BaO6PdPt2 (space group #65) was studied in HSE06 hybrid DFT (remark: doubtful), where its calculated bandgap energy equals 1.03 eV.
BGa3P4 (space group #25) was studied in MGGAC, where its direction-averaged hole mass m_h (harmonic mean) equals 0.284 m₀.
Within r2SCAN meta-GGA, Si2Sn (space group #141) (-2.25% biaxial strain parallel to (001), zero out-of-plane strain) is found to have an average nearest-neighbor distance of 2.426 Å, a smallest first-neighbour distance of silicon of 2.368 Å and a first-shell Si bond distance (max.) of 2.542 Å.
Within r²SCAN+D3(BJ)-ATM, K2AlF5 (potassium pentafluoroaluminate) (space group #123) is found to have a ΔE_f of -3.54 eV/atom.
AsGaInSb (space group #9) was studied in optB88-vdW (remark: doubtful: it includes the strain energy of another functional's geometry), where its enthalpy of mixing ΔH_mix from the I-42d end members InGaAs2 and InGaSb2 equals 10.97 meV/atom.
Ba2LaNbO6 (space group #12) (under uniaxial strain of -1% in the [010] direction) was studied in r2SCAN meta-GGA, where its ε(0) equals 45.2. Measurements on unstrained Ba2LaNbO6 (C2/m) find a static permittivity of 45 (Hakki-Coleman resonator).
stannite copper manganese tin sulfide was studied in GGA-PBEsol, where its electronic DOS in a window of about ±0.2 eV centered on the Fermi energy equals 0.163 states/eV per atom, its spin polarization around the Fermi energy equals 26.44 % and its highest spin magnetic moment among all atomic sites equals 3.920 μ_B. In experiments on Cu2MnSnS4 (I-42m), the ordered moment is 4.28 μB (single crystal, for Mn, 2 K, single-crystal neutron diffraction).
P3SbSi4Ta2V2 (space group #107) was studied in HISS, where its calculated bandgap energy equals 0.00 eV.
Within GGA-PBEsol, MoTa3 (space group #71) is found to have a dimensionless electron–phonon coupling λ_el-ph of 0.550 and a mean free path of electrons at 300 K of 6.337 nm.
Within DFT-LDA, Mo2TaW (space group #123) (with the lattice vectors of WMo2Cr) is found to have an electronic DOS in a window of about ±0.2 eV centered on the Fermi energy of 0.435 states/eV per atom and an average Fermi velocity of 8.151 10⁵ m/s.
Within r2SCAN meta-GGA, Ga4NP2As (space group Cm) (+2.4% biaxial strain in the (001) plane, other dimensions held) is found to have an average nearest-neighbor distance of 2.204 Å, a smallest first-neighbour distance of phosphorus of 2.322 Å and a first-shell P bond distance (max.) of 2.428 Å.
AlBN2 (space group #156) (pressure: 4 GPa) was studied in PBEsol+D3, where its calculated minimum direct energy gap equals 5.361 eV.
ordered Hf0.5Ti0.5Te2 (space group #10) (pressure: 1.5 GPa) was studied in HSE06+D3(BJ), where its frequency of the lowest Γ-point optical mode (negative values denote imaginary frequencies) equals 79.80 1/cm.
Within PET-OMat-S (machine-learned potential), FeCr2S4 (space group C2/m) (at 6 GPa) is found to have a frequency of the lowest Γ-point optical mode (negative values denote imaginary frequencies) of 147.9 1/cm.
CsTiO6I (space group P312) (-3% biaxial strain in the (0001) plane) was studied in r²SCAN+D3(BJ), where its ΔE vs. the undeformed cell equals 21.64 meV/atom and its mean in-plane stress (negative in compression) equals -6.857 GPa.
Within AM05, InGa2Al3Sb6 (space group P3m1) (remark: doubtful: the gap is so narrow that the bands may be crossed or inverted) is found to have a calculated bandgap energy of 0.05 eV.